BiGa15N16 (space group P3m1) by r2SCANh => volume 12 Å³/atom
LaRhIn2 (space group Cmcm) by r2SCAN+rVV10 => volume 23 Å³/atom [experimental value: volume = 22.85 Å³/atom (diffraction)]
Zr2Ir2Zn (space group Immm) by r2SCAN meta-GGA => volume 18 Å³/atom
ScAu4 (space group I4/m) by r2SCAN meta-GGA => volume 18 Å³/atom
sphalerite (ZnS) by r2SCAN meta-GGA => volume 20 Å³/atom [experimental value: volume = 19.78 Å³/atom (diffraction)]
MgCu26 (space group Fm-3m) by r2SCAN meta-GGA => volume 12 Å³/atom
Zn16AsS15 (space group I-43m) by r2SCAN meta-GGA => volume 20 Å³/atom
SrRhSn2 (space group Cmcm) by r2SCAN+rVV10 => volume 24 Å³/atom